* monoclinic LaPO4: B3LYP static dielectric constant 12 [measured: static permittivity 11.1 (ceramic, microwave frequency)]
* rhodium silicide (Rh2Si) [Pnma]: MACE-MPA-0 (a learned potential that was trained on PBE), at its own relaxed structure and not DFT's formation energy -0.7 eV/atom
* pyrope (Al2Mg3Si3O12): r2SCAN0 formation energy -3.2 eV/atom [measured: formation enthalpy -6292 kJ/mol (pyrope, 298 K)]
* h-MnHoO3: PET-OMat, Reuss's bound at 300 K, on a structure that the potential relaxed and DFT didn't bulk modulus 143 GPa
* Mn7SiO12 [I4_1/acd]: DFT-PBEsol bulk modulus 179 GPa
* spinel Cr2CdS4 [Fd-3m]: LAK volume 20 Å³/atom [measured: volume 19.05 Å³/atom (diffraction)]
* KSbSe2 [P-1], after r2SCAN+rVV10 structural relaxation: CAM-B3LYP theoretical band gap 4.6 eV
* Cu2ZnSnSe4 [I-42m]: HSEsol lattice constant a 5.644 Å, lattice constant c 11.346 Å [measured: a = 5.696, c = 11.385 Å]
* NiPS3 [C2/m]: HSE06+D3 (remark: D3 may have made this false) volume 18 Å³/atom
* cubic TiBr4: DFT (LDA) volume 31 Å³/atom [measured: volume 35.67 Å³/atom (diffraction)]
* 1T-ZrS2: revPBE (remark: it relaxed far from the starting structure) highest phonon at Γ with LO-TO splitting 329 cm⁻¹
* NaV2O5 [Pmmn]: DFT-r2SCAN (remark: in its own antiferromagnetic order) magnetic moment 0.0 μB/atom